DFT results

Ag3Cu3P2S8 in P1, Hg substituting for Cu (site 2 of 3), 1 in 6 / HSE06 / theoretical widest band gap in the vicinity of the Fermi level 1.051 eV / theoretical HOMO-LUMO gap 0.416 eV / total magnetic moment per cell 1 μ_B / maximum atom-resolved spin moment 0.241 μ_B; vs experimental value: undoped Ag1.5Cu1.5PS4 (alloy, Pmn21): band gap = 2.37 eV (diffuse reflectance)
rhombohedral MgY2SiO6 in R-3, V_Mg (q = 0) center, supercell size: 40 atoms / PBEsol / theoretical widest band gap in the vicinity of the Fermi level 5.213 eV / theoretical HOMO-LUMO gap 0.000 eV
hexagonal Mo2S2SeTe in P-6m2, Br_Se center, 1 out of 6 / HSE06+D3(BJ) / theoretical widest band gap in the vicinity of the Fermi level 0.644 eV / theoretical HOMO-LUMO gap 0.000 eV
In2GaAl4P7 in Imm2, Tl substituting for In, 1 in 4 / HISS / theoretical widest band gap in the vicinity of the Fermi level 2.218 eV / theoretical HOMO-LUMO gap 2.218 eV